Simulation summary

At the GGA-PBE level, delta-NbNi3 shows an E_f of -0.32 eV per atom. In experiments on it, the formation enthalpy is -130 kJ/mol (give or take 0.049, by calorimetry). At the revTPSS level, a neutral native Ga interstitial (Ga_i) in Ga2AlAs3 (Imm2) (30-atom cell, μi = μi(pure element)) (remark: doubtful: it includes the strain energy of another functional's geometry) shows an E_form of 2.31 eV. According to PBE+rVV10L, WSiC2 (R3m) has an electronic DOS in a window of about ±0.2 eV centered on the Fermi energy of 0.392 states/eV per atom and an average vF of 3.421 10⁵ m/s. At the SevenNet-0+D3(BJ) (machine-learned potential) level, a neutral Te-site vacancy (V_Te) in ordered CdTe0.25Se0.75 (P-43m) (32-atom cell, μi = μi(pure element)) shows an E_form of 2.29 eV. At the GGA-PBEsol level, Al substituting for Co in Co3PdGeSi3 (R3) (8.33% Al) (remark: doubtful: the average over energy may be far from the value at the Fermi level itself, and can even change the other way) shows an electronic DOS in a window of about ±0.4 eV centered on the Fermi energy of 0.425 states/eV per atom. At the GGA-PBEsol level, a neutral Mo-site vacancy (V_Mo) in ordered W0.8Mo0.2N (P-6m2) (40-atom simulation cell) shows an electronic DOS in a window of about ±0.4 eV centered on the Fermi energy of 0.466 states/eV per atom. At the GGA-PBEsol level, the (001) surface of GeSiO4 (P21) (14.0 Å film) shows an EA of 5.39 eV. According to PBE+D3(BJ), a sheet of NbMoSe4 (Cm) (1 layer) has an E_f of -0.64 eV per atom. At the LDA level, a 2D slab of WSTe (R3m) (2-layer) (remark: doubtful) shows an ionization potential (IP) of 3.37 eV. According to HSE06@PBE, Cd2MgS3(11-20) surface (P3m1) (slab thickness = 8.2 Å) has a calculated minimum vertical band gap of 3.101 eV. According to GGA-PBE, CsCl-type TaW has a cell length a of 3.243 Å. According to GGA-PBEsol, the (100) surface of YMnSi (P4/nmm) (7.7 Å film) has a net magnetization of 0.59 μB/atom. According to r²SCAN, wurtzite MgSe has a mean atomic volume of 26.3 Å^3/atom. At the SevenNet-l3i5 (machine-learned potential) level, P substituting for O (4-fold site) in HfO2 (Pbca) (1 in 32) shows a substitution energy E_sub of 7.80 eV. At the vdW-DF-cx level, PtPdSi2(100) surface (Pmn2_1) (slab thickness = 7.1 Å) (remark: doubtful: it includes the strain energy of another functional's geometry) shows a γ_surf of 1.87 J m⁻². According to PET-OMAD-S (machine-learned potential), a neutral Hf-site vacancy (V_Hf) in HfZr2CN2 (P3m1) (24-atom cell, μi = μi(pure element)) has an E_form of 5.74 eV. At the GGA-PBEsol level, Bi incorporated on the Pb sublattice (Bi_Pb) in PbSiGe2 (R3m) (substitution level 1/7) shows a substitution energy E_sub of 0.11 eV. According to HSEsol, a neutral As-site vacancy (V_As) in a sheet of As2Se3 (30-atom simulation cell) (remark: doubtful) has an ionization potential (IP) of 5.61 eV. At the revPBE level, Cd3SSeTe (P3m1) (remark: doubtful: it includes the strain energy of another functional's geometry) shows an E_f of -0.50 eV per atom. According to GGA-PBE, CdZn2SSe2 (Cm) has a minimum nearest-neighbour distance of 2.358 Å. According to PBE+D3, Ge incorporated on the P sublattice (Ge_P) (site 5 of 5) in In6P5As (P3m1) (substitution level 1/15) (remark: doubtful: it includes the strain energy of another functional's geometry) has a substitution energy E_sub of 1.45 eV. According to PBE+D3(BJ), a 2D slab of ordered W0.5Mo0.5Se2 (C2/m) (1 monolayer) has a cleavage energy of 0.57 J m⁻². At the rSCAN level, cotunnite-type BaI2(001) surface (slab thickness = 21.7 Å) (remark: doubtful: it includes the strain energy of another functional's geometry) shows a γ_surf of 0.16 J m⁻². According to PBE+D3(BJ), ZnPO3 (R3) has a mean atomic volume of 14.5 Å^3/atom.